DFT results

crystal & space group & case & theory & remark & result & measured \\
\hline
MnPd4Ag & P-1 & - & DFT-HSE06 & - & total magnetic moment per atom 0.00 μ_B/atom & - \\
RuCo2IrRh2Al6 & Fmm2 & - & HSEsol & - & average DOS within approximately ±0.4 eV of the Fermi level 0.129 states/eV per atom & - \\
CoPt2Ni8 & C2/m & +1% biaxial strain parallel to (010), zero out-of-plane strain & HISS & - & average DOS within approximately ±0.4 eV of the Fermi level 0.274 states/eV per atom; spin polarization near EF -24.56 %; highest spin magnetic moment among all atomic sites 2.391 μ_B & - \\
Sr2Pb2SiGe & Imma & with the lattice vectors of Sr2Ca2SiGe & DFT-r2SCAN & - & calculated E_gap 0.00 eV & - \\
Zr6ZnBi2 & P-62m & - & PET-MAD-S 1.6 (machine-learned potential) & - & lowest Γ-point phonon frequency excluding acoustic modes (imaginary reported as negative) 80.20 cm⁻¹ & - \\
TaCu3Al & Cmcm & - & LAK & - & average DOS within approximately ±0.2 eV of the Fermi level 0.328 states/eV per atom & - \\
Li4Sr4As3P & Pm & P = 3 GPa & PBEsol+D3(BJ) & - & calculated E_gap 0.95 eV & - \\
KRhCl6 & R-3 & - & DFT-PBEsol & doubtful: a missing or small moment may come from starting with too little spin, or none & average DOS within approximately ±0.2 eV of the Fermi level 0.982 states/eV per atom & - \\
C6H14O5 & C2 & at 3 GPa & DFT (LDA) & doubtful & electron effective mass 1.64 m_0 & - \\
Hg3STe2 & P1 & - & DFT-r2SCAN & - & electron effective mass 0.55 m_0 & - \\
dinickel boride & I4/mcm & - & PET-OMAD-S (machine-learned potential) & - & volume per atom 8.5 Å³/atom & volume = 8.82 Å³/atom (diffraction) \\
TaCoNiAl5 & Pmm2 & - & MACE-MPA-0 (machine-learned potential) & - & VRH shear modulus G 70.04 GPa; isotropic Young's modulus in the Voigt–Reuss–Hill (VRH) scheme 181.3 GPa; ν (Hill average) 0.294; longitudinal sound velocity vl (polycrystalline) 6.101 km s⁻¹; transverse wave speed cT in a polycrystalline solid 3.294 km s⁻¹; elastic Debye temperature θD 454.8 K & - \\
beta-CoGa & - & P = 5 GPa & WC & - & average DOS within approximately ±0.2 eV of the Fermi level 0.690 states/eV per atom; average Fermi velocity 2.662 10⁵ m/s & - \\
Ru4NiCu3Al8 & Amm2 & - & PET-OMat-S (machine-learned potential) & - & volume per atom 13.3 Å³/atom & - \\
Al7N3P3As & Imm2 & - & PET-OMAD-S (machine-learned potential) & - & volume per atom 15.7 Å³/atom & - \\
indium nitride & - & (0001)-plane biaxial strain: +1.5% & DFT (LDA) & without LO-TO splitting & highest-frequency Γ mode without LO–TO splitting 566 cm⁻¹ & InN (F-43m): highest zone-centre phonon = 457 cm⁻¹ (film, Raman scattering) \\
PS2 & C2 & with the lattice vectors of AsS2 & DFT (LDA) & - & calculated E_gap 1.65 eV & - \\
BaPbIrGe2 & I4mm & - & DFT-HSE06 & - & volume per atom 23.6 Å³/atom & - \\
Fe3Co2Zn3 & R3m & P = 3 GPa & DFT-PBEsol & - & cell parameter a 3.992 Å; c-axis length 19.55 Å; calculated density 8.891 g/cc; average nearest-neighbor distance 2.422 Å; avg. 1NN shell distance (Zn site) 2.520 Å & - \\
KLaZr2O6 & P4/mmm & - & DFT (LDA) & - & calculated minimum direct energy gap 3.179 eV & - \\
Ge2N2O & Cmc21 & +2% uniaxial strain along [010], other dimensions held & PBE0@PBE & - & calculated minimum direct energy gap 5.024 eV & - \\
NaIn2TiCl6 & R-3 & - & PBEsol+SOC & - & average DOS within approximately ±0.2 eV of the Fermi level 0.710 states/eV per atom; highest spin magnetic moment among all atomic sites 0.864 μ_B; max. abs. orbital moment on a single atom 0.048 μ_B & - \\
SiGe2P4 & P21/m & - & PET-OMat-S (machine-learned potential) & without LO-TO splitting & highest-frequency Γ mode without LO–TO splitting 471 cm⁻¹ & - \\
Ga3Al3P4N2 & P3m1 & -1.2% biaxial strain in the (11-20) plane & PBEsol+D3(BJ)-ATM & - & elastic strain energy 3.237 meV per atom; mean in-plane normal stress in the tension-positive convention -2.748 GPa & - \\